Simulation summary

- ordered CuIn0.5Al0.5O2 (space group No. 164): r²SCAN second-order elastic constant C33 465.6 GPa, second-order elastic constant C44 27.48 GPa
- HfMn4O15Pb5 (space group No. 35): PBE+U net spin moment 0.5 Bohr magnetons per atom
- V6SiAs (space group Pm-3): r²SCAN formation energy from the elements -0.5 eV atom⁻¹
- ordered NiGe0.5Si0.5 (space group No. 4), biaxial ε_∥ = -2.4%, (001) plane: GGA-PBEsol cell parameter a 4.476 angstrom, lattice parameter b 4.417 angstrom, cell length c 4.789 angstrom, crystallographic density D_x 7.653 g/cm^3, mean NN distance 2.342 angstrom, shortest Si–neighbor distance in the first coordination shell 2.317 angstrom
- silver carbonate (space group No. 12): GGA-PBEsol computed band gap 0.3 eV [experiment: Ag2CO3 (monoclinic, P21/m): band gap 2.5 eV]
- RhCo (space group Fd-3m): GGA-PBE formation energy from the elements 0.1 eV atom⁻¹
- cuprite (cuprous oxide): GGA-PBEsol mean atomic volume 13 Å³ per atom [experiment: volume 12.96 Å³/atom (diffraction)]
- rhodochrosite (manganese carbonate) (space group No. 167), biaxial ε_∥ = +2%, (10-10) plane: r²SCAN net spin moment 0.0 Bohr magnetons per atom